Calculated properties

Formula & Symmetry & Functional & Volume [A^3/atom] & lab value \\
\hline
C3H3N7O3 & No. 2 & r2SCAN+rVV10 & 10.4 & volume = 10.86 Å³/atom (150 K, diffraction) \\